First-principles data

Formula; Space group; System; Theory; Result; measured
Fe7Co6Ni; P2/m; (001)-plane biaxial strain: +0.5%; GGA-PBE; "lattice constant a 6.374 Å; cell length b 2.883 Å; unit-cell parameter c 8.913 Å; crystallographic density D_x 8.221 g/cm^3; mean nearest-neighbour (NN) spacing 2.460 Å; minimum distance from Co to its nearest neighbors 2.456 Å"; -
Pd3Ni3GeSi2; P-6; (0001)-plane biaxial strain: +0.5%; GGA-PBE; "lattice constant a 6.253 Å; unit-cell parameter c 3.500 Å; crystallographic density D_x 8.747 g/cm^3; mean nearest-neighbour (NN) spacing 2.403 Å; minimum distance from Si to its nearest neighbors 2.348 Å; distance from silicon to the furthest atom in its first coordination sphere 2.524 Å"; -
Nb2CN; Imma; -; GGA-PBE; "lattice constant a 4.429 Å; cell length b 4.449 Å; unit-cell parameter c 17.95 Å; crystallographic density D_x 7.957 g/cm^3; mean nearest-neighbour (NN) spacing 2.195 Å; minimum distance from C to its nearest neighbors 2.172 Å"; -
EuRu2CP; Cmcm; -; PBE+U; "lattice constant a 3.933 Å; cell length b 10.94 Å; unit-cell parameter c 7.161 Å"; -
L10 NiFe; -; (110)-plane biaxial strain: +1%; GGA-PBEsol; "lattice constant a 2.463 Å; unit-cell parameter c 3.570 Å; crystallographic density D_x 8.782 g/cm^3; mean nearest-neighbour (NN) spacing 2.463 Å; minimum distance from Ni to its nearest neighbors 2.463 Å; distance from nickel to the furthest atom in its first coordination sphere 2.508 Å"; "unstrained NiFe (tetrataenite, P4/mmm): density 8.275 g/cm³ (calculated from cell); unstrained NiFe (tetrataenite, tetraauricupride type, P4/mmm): a = 2.533, c = 3.582 Å (primitive tetragonal cell, Z=1)"
WMo4C5; Amm2; (001)-plane biaxial strain: +0.8%; GGA-PBEsol; "lattice constant a 2.833 Å; cell length b 14.59 Å; unit-cell parameter c 4.985 Å; crystallographic density D_x 10.12 g/cm^3; mean nearest-neighbour (NN) spacing 2.187 Å; minimum distance from W to its nearest neighbors 2.183 Å"; -
WTa3O8; Pmmm; under uniaxial strain of +0.8% in the [100] direction; GGA-PBE; "lattice constant a 2.868 Å; cell length b 7.046 Å; unit-cell parameter c 7.060 Å; crystallographic density D_x 9.946 g/cm^3; mean nearest-neighbour (NN) spacing 2.023 Å; minimum distance from Ta to its nearest neighbors 2.018 Å"; -
PbSnSSe; Amm2; under 6 GPa pressure; r²SCAN; "lattice constant a 4.143 Å; cell length b 4.088 Å; unit-cell parameter c 11.27 Å; crystallographic density D_x 7.603 g/cm^3; mean nearest-neighbour (NN) spacing 2.684 Å"; -
Ga7AlP8; P-4m2; -; GGA-PBEsol; "lattice constant a 3.850 Å; unit-cell parameter c 21.76 Å; crystallographic density D_x 3.928 g/cm^3; mean nearest-neighbour (NN) spacing 2.356 Å; minimum distance from Ga to its nearest neighbors 2.355 Å; distance from gallium to the furthest atom in its first coordination sphere 2.359 Å"; -
spinel Mg2VO4; -; NSP calculation; r²SCAN; "lattice constant a 8.318 Å; crystallographic density D_x 3.776 g/cm^3; mean nearest-neighbour (NN) spacing 1.888 Å"; Mg2VO4 (spinel, Fd-3m): a = 8.391 Å (quenched from 850 C), density 3.66 g/cm³ (X-ray density)
Hf2Zr5N7; C2/m; -; GGA-PBEsol; "lattice constant a 10.66 Å; cell length b 3.206 Å; unit-cell parameter c 9.615 Å; crystallographic density D_x 9.259 g/cm^3; mean nearest-neighbour (NN) spacing 2.247 Å; β (conventional cell) 95.78 degrees"; -
TaCo3; R-3m; (0001)-plane biaxial strain: -1.2%; GGA-PBEsol; "lattice constant a 5.028 Å; unit-cell parameter c 18.64 Å; crystallographic density D_x 13.10 g/cm^3; mean nearest-neighbour (NN) spacing 2.442 Å; minimum distance from Ta to its nearest neighbors 2.514 Å; distance from tantalum to the furthest atom in its first coordination sphere 2.583 Å"; "unstrained TaCo3 (α, Cu3Au type, Pm-3m): density 12.25 g/cm³ (X-ray density, metastable phase, X-ray diffraction); unstrained TaCo3 (R-3m): a = 5.186, c = 18.87 Å (diffraction)"